DFT results

| formula | space group | system | method | result | experiment |
|---|---|---|---|---|---|
| Ti3NiN | Cmcm, No. 63 | start: r²SCAN | G0W0 from r2SCAN | hot-electron lifetime at 2 eV (G0W0) 4.5 fs; electron inelastic mean free path λ at 2 eV in the G0W0 approximation 1.0 nm; quasihole lifetime at 2 eV from one-shot GW 5.6 fs; hole IMFP at 2 eV (G0W0) 0.9 nm; electron inelastic mean free path λ at 5 eV in the G0W0 approximation 0.2 nm | - |
| NiGe (nickel monogermanide) | Cmcm, No. 63 | - | r²SCAN | cell volume per atom 13 Å^3/atom | NiGe (Pnma): volume = 13.40 Å³/atom (diffraction) |
| NaBa2La2AsS4 | C2/m, No. 12 | carriers: holes | HSE06 with spin-orbit coupling where it matters, at 300 K | m*_DOS,h (HSE06) 1.93 m_0 | - |
| AgCu2VSe4 | P-42m | - | r²SCAN | total magnetic moment per atom 0.0 μB per atom | - |
| Sr4Dy4AgCu2AuTe6Se6 | Pm | - | Boltzmann equation in r2SCAN+rVV10 | wave-like tunneling fraction of the lattice thermal conductivity at room temperature from r2SCAN with van der Waals corrections 30 %; lattice thermal conductivity anisotropy ratio κ_max/κ_min at room temperature (BTE, r2SCAN) 2.40; minimum principal component of κph(300 K) from the BTE at the r²SCAN level 0.41 W/(m K); mean relative phonon linewidth at room temperature (dispersion-corrected r2SCAN) 4.7 %; BTE-calculated mean phonon thermal conductivity κph at room temperature using the r²SCAN functional 0.70 W/(m K) | - |
| CaBi2Te4 | R-3m, No. 166 | - | r2SCAN+rVV10 | bulk modulus K 31 GPa | - |
| Mn5Fe3Si16 | P4/mmm, No. 123 | wavelength: 633, thickness: 10 | r²SCAN | minimum ħω_p over polarizations 2.37 eV; intermediate principal plasma energy normalized to the largest 0.81; R at 633 nm 42 %; localised surface plasmon Q factor (−ε1/ε2) for 633 nm light 0.00; CIELAB lightness 71; a* (redness/greenness) -1 | - |
| Ag2HgGeTe2S2 | C2, No. 5 | - | r2SCAN+rVV10 | E_form -0.2 eV/atom | - |
| Ge4SbTe4 | P3m1, No. 156 | temperature: 300, bands: hse06, carriers: electrons, doping: 19 | strained cells' stresses (r2SCAN+rVV10) | longitudinal modulus CL as entered in AMSET 73 GPa | - |
| Sc2O2S (scandium oxysulphide) | P63/mmc, No. 194 | - | HSE | calculated minimum direct band gap 3.78 eV | - |
| In4S3 | Pnnm, No. 58 | - | DD-r2SCANH with spin-orbit coupling | calculated bandgap energy 1.3 eV | - |
| TiCoB | Cmcm, No. 63 | - | r²SCAN | orientationally averaged coefficient of linear thermal expansion αL at room temperature from fully quasiharmonic r²SCAN calculations 6.9 ×10⁻⁶ K⁻¹; percentage of the positive CTE contribution offset by negative-Grüneisen modes at room temperature (r2SCAN) 0.00 % | - |